Calculated properties

sulvanite-type Cu3TaS4 (space group P-43m), temperature: 300, mass of: Ta, mass: 112.4
functional: Boltzmann equation in r2SCAN, with Ta's mass set to 112.4
κ_l,avg (300 K, BTE, r2SCAN, mass of one element modified): 4.67 W m⁻¹ K⁻¹
r2SCAN Boltzmann-transport lattice thermal conductivity κ_l along the best-conducting direction at 300 K after mass substitution on one element: 4.67 W m⁻¹ K⁻¹
κ_lat along the lowest-conductivity axis (T = 300 K, BTE, r²SCAN, mass of one atomic species changed): 4.67 W m⁻¹ K⁻¹
lattice thermal conductivity anisotropy κ_max/κ_min at 300 K with one element's mass changed (BTE, r2SCAN): 1.00
mean phonon thermal conductivity of the isotopically pure crystal at 300 K from the Boltzmann transport equation in r2SCAN, with the mass of one element altered: 4.71 W m⁻¹ K⁻¹
average frequency-normalised phonon broadening at 300 K from Boltzmann transport in r2SCAN with a modified mass for one element: 2.32 %

ordered Hg0.2Cd0.8S (space group #160)
functional: r2SCAN+rVV10
bulk modulus K: 63 GPa

(11-20)-oriented ordered Mg0.8Zn0.2S surface (space group #160)
functional: r2SCAN
E_surf: 0.63 J/m²

As2 Ni1 O4 (space group #135)
functional: r2SCAN+U
formation energy per atom: -1.36 eV per atom

Ge1 Ho1 Pt1 (space group #62)
functional: r2SCAN with the coupling to phonons
electronic heat capacity coefficient γ_el (r2SCAN functional): 4.11 mJ/(mol K²)

Ba2 Ni2 Zn1 (space group #166)
functional: r2SCAN+rVV10
remark: the magnetic order is undecided
max. atomic moment: 0.09 μB
μ_0M_s: 0.08 T
absolute spin polarisation at the Fermi level: 5 %

NaScGe2O6 (space group C2/c)
functional: HSE06
phonon thermal conductivity along a at 300 K from the BTE with HSE06 force constants: 2.53 W m⁻¹ K⁻¹
b-axis lattice thermal conductivity at 300 K (HSE06, phonon BTE): 2.79 W m⁻¹ K⁻¹
HSE06 lattice thermal conductivity κ_lat in the c direction at 300 K from the phonon Boltzmann equation: 4.21 W m⁻¹ K⁻¹
mean free path above which phonons carry half of the heat at 300 K (Boltzmann transport, HSE06): 16.6 nm
average lattice thermal conductivity without isotope scattering at 300 K from the Boltzmann transport equation using HSE06: 3.16 W m⁻¹ K⁻¹
fraction of the scattering of heat-carrying phonons arising from four-phonon (4ph) processes in an HSE06 Boltzmann transport calculation at 300 K: 18.0 %

Ca2CuAl2 (space group Immm)
functional: r2SCAN
electrical resistivity due to phonon scattering at 300 K in the direction of highest conductivity (r²SCAN plus any spin-orbit coupling correction): 14.12 μΩ·cm

Al1 Ca1 La1 O4 (space group #107), gap: HSE06
functional: the Bethe-Salpeter equation (on r2SCAN's bands)
BSE binding energy of the lowest singlet exciton: 0.493 eV
splitting between the lowest singlet and the lowest bright exciton: 0.000 meV
offset above S_1 of the lowest singlet exciton that is not optically dark: 0.000 meV
total oscillator strength per unit volume of the lowest-energy bright exciton: 0.34 per nm³
first bright exciton's oscillator strength in its most strongly absorbed polarisation: 0.5 per nm³
energy of the lowest singlet exciton relative to the lowest triplet: 45.7 meV

Pt1 Sc1 Si1 (space group #62)
functional: r2SCAN
atomic volume: 16.6 Å³/atom

Al2 Ca6 O1 (space group #12)
functional: Boltzmann equation in r2SCAN
coherence fraction κ_C/(κ_P + κ_C) at 300 K from r2SCAN BTE calculations: 12.72 %
r2SCAN average phonon linewidth-to-frequency ratio at 300 K: 4.8 %

rhombohedral perovskite LaCuO3
functional: r2SCAN+U
formation energy per atom: -2.27 eV per atom

YInN2 (space group Pmma), (100) surface
functional: r2SCAN
E_surf: 0.85 J/m²

(102)-oriented Ge1 In4 Sb2 Te1 surface (space group #121)
functional: r2SCAN+rVV10
ionisation energy: 4.81 eV

Be1 Te2 Zn1 (space group #122)
functional: r2SCAN+rVV10
bulk modulus K: 56 GPa

NdS2 (space group P21/c), (111) surface
functional: r2SCAN+rVV10
E_surf: 0.81 J/m²

Ga1 O6 Sb1 Sr2 (space group #87)
functional: HSE06
calculated E_gap: 3.34 eV
observed: band gap 3.83 eV (B-site ordered tetragonal double perovskite, powder, 300 K, diffuse reflectance)

Cu2 Li2 Si1 (space group #166)
functional: r2SCAN
ratio of the second-largest to the largest principal plasma energy: 1
solar absorptance α_s (flat surface): 34 %
light transmittance τ_v of a layer of thickness 10 nm under daylight illumination: 51 %
LSPR quality factor −ε′/ε″ (λ = 633 nm): 0.89
reflectance R at λ = 633 nm: 60 %
polarization-dependent reflectance difference (633 nm): 12 points

Ni3 Th7 (space group #186)
functional: r2SCAN
atomic volume: 25.9 Å³/atom
observed: volume 26.23 Å³/atom (diffraction)

(20-21)-oriented Cu2 Na1 Te2 surface (space group #164)
functional: r2SCAN+rVV10
vacuum work function: 4.51 eV

Ag2InGaTe2Se2 (space group C2)
functional: AMSET (on r2SCAN's bands)
μ_n (photodiode): 1136.9 cm²/(V s)
hole mobility in the photodiode: 56.6 cm²/(V s)

SiSe (silicon monoselenide) (space group #36)
functional: rev-vdW-DF2
magnetic moment per atom: 0.00 Bohr magnetons per atom

Ru1 Sc3 Si3 (space group #12), spin-orbit: if heavy
functional: linear response in r2SCAN
electron-phonon coupling strength: 0.26

(001)-oriented Ge2 O7 Sr3 surface (space group #139)
functional: r2SCAN+rVV10
ionisation energy: 3.84 eV